Calculated properties

InSc<sub>2</sub> (10-12) surface [P6<sub>3</sub>/mmc, No. 194] by DFT (r2SCAN) -> γ<sub>surf</sub> 1.3 J m-2
ZnAg<sub>2</sub>SiSeS<sub>3</sub> [Cm, No. 8] by r2SCAN+rVV10 -> heat of formation -0.5 eV per atom
Mg3ZnO4 [R-3m] by DFT (r2SCAN) -> net spin moment 0.0 μB/atom
CrCoSi [Pnma] by DFT (r2SCAN) -> V/N 12 Å3/atom
MgTh<sub>2</sub>Ge<sub>2</sub> (310) surface [P4/mbm, No. 127] by DFT (r2SCAN) -> γ<sub>surf</sub> 1.1 J m-2
CoGa4 [Im-3m] by DFT (r2SCAN) -> heat of formation -0.1 eV per atom
Ti5Ga3O [P63/mcm] by DFT (r2SCAN) -> heat of formation -1.1 eV per atom
tetragonal NdCo9Si2 [#141] by DFT (r2SCAN) -> heat of formation -0.2 eV per atom
Pt<sub>3</sub>Si (010) surface [Pnma, No. 62] by DFT-PBEsol -> γ<sub>surf</sub> 1.9 J m-2
CdP<sub>2</sub> [Pna2<sub>1</sub>, No. 33] by HSE06+D3 -> V/N 22 Å3/atom; vs experiment: volume = 23.07 Å³/atom (diffraction)
MgInPSe [R3m], (01-18) surface by r2SCAN+rVV10 -> γ<sub>surf</sub> 0.7 J m-2
Cu16Ga15CrSe24S8 [P1] by DFT (r2SCAN) (remark: the magnetic order is undecided) -> net spin moment 0.0 μB/atom
TlGaS [P31m], (10-10) surface by RPBE (remark: on (10−10), next to Ga) -> activation barrier E<sub>a</sub> for dissociating gaseous CO<sub>2</sub> on the surface, calculated with the RPBE functional 1.52 eV, RPBE energy of the CO<sub>2</sub> dissociation transition state relative to the gas-phase molecule and clean surface 1.52 eV
Li<sub>2</sub>TeO<sub>4</sub> [P4<sub>1</sub>22, No. 91] by hybrid DFT (HSE06) -> theoretical bandgap 4.4 eV
NiRb<sub>2</sub>O<sub>2</sub> [I4/mmm, No. 139] by r2SCAN+U+rVV10 -> shear modulus μ 13 GPa, elastic modulus (E) 35 GPa
GaZn<sub>2</sub>CuTe<sub>4</sub> [I-42m, No. 121] by r2SCAN+rVV10 -> V/N 28 Å3/atom
Cu<sub>2</sub>TiZr<sub>3</sub> [Fd-3m, No. 227] by DFT (r2SCAN) -> maximum atomic magnetic moment μ<sub>max</sub> 0.26 μB, μ_0M_s 0.00 T, magnitude of the spin polarization at the Fermi level 0.00 %, energetic preference for ferromagnetism over the lowest-lying alternative ordering -4 meV per magnetic atom
Al<sub>2</sub>Ni<sub>5</sub>Fe (041) surface [Pbam, No. 55] by DFT (r2SCAN) (remark: on (041), O next to Al, H to Al and Ni) -> r2SCAN H<sub>2</sub>O* dissociation barrier 0.52 eV, activation barrier E<sub>a</sub> for dissociative adsorption of H<sub>2</sub>O(g) calculated with the r2SCAN functional 0.00 eV, energy of the H<sub>2</sub>O dissociation transition state with the r2SCAN functional 0.003 eV
TiV3C [Pnma] by DFT (r2SCAN) -> net spin moment 0.0 μB/atom
ZrRh2Cu [P4/mmm] by DFT (r2SCAN) -> heat of formation -0.7 eV per atom
GaZn<sub>3</sub>Th [I4mm, No. 107] by DFT (r2SCAN) -> V/N 19 Å3/atom
Zn<sub>2</sub>IrLi [Fm-3m, No. 225] by DFT (r2SCAN) -> bulk elastic modulus 132 GPa
Ga<sub>4</sub>GeSb<sub>2</sub>Te (112) surface [I-4, No. 82] by DFT (r2SCAN) -> γ<sub>surf</sub> 0.7 J m-2
ordered inverse spinel SnZn<sub>2</sub>O<sub>4</sub> (100) surface [P4<sub>3</sub>22, No. 95] by DFT (r2SCAN) -> ionization energy 6.4 eV; vs experiment: SnZn2O4 (Fd-3m): ionisation energy = 7.94 eV
La<sub>2</sub>SbO<sub>2</sub> (102) surface [I4/mmm, No. 139] by DFT (r2SCAN) -> vacuum work function 3.1 eV
Sc2Ti3O9 [C2/m] by r2SCAN+rVV10 -> V/N 12 Å3/atom
wurtzite ZnO [P63mc] by DFT (r2SCAN) (remark: no self-trapped carrier was found) -> E<sub>ST</sub> (hole) 0.00 eV
Ti3Al3C5 [P63/mmc] by DFT (r2SCAN) -> net spin moment 0.0 μB/atom
CsGaSe2-mC16 [C2/c] by r2SCAN+rVV10 -> theoretical minimum vertical gap between the valence and conduction bands 3.11 eV
Al<sub>9</sub>Co<sub>3</sub>Nd<sub>2</sub> [Cmcm, No. 63], neutral vacant cobalt site, Co-rich by DFT (r2SCAN) -> E<sub>f</sub> 2.2 eV
Sn<sub>8</sub>CoPb<sub>27</sub>Te<sub>36</sub> [Pm, No. 6] by r2SCAN+rVV10 -> bulk elastic modulus 40 GPa
Be<sub>4</sub>CdTe<sub>5</sub> [I-4m2, No. 119], substitutional silver impurity at the cadmium site by the study of a defect (r2SCAN+rVV10, against HSE06's band edges) -> defect formation energy at mid-gap under the most favorable growth conditions -0.53 eV, formation energy of the defect on its preferred site (Fermi level at midgap, most favourable chemical potentials) -0.53 eV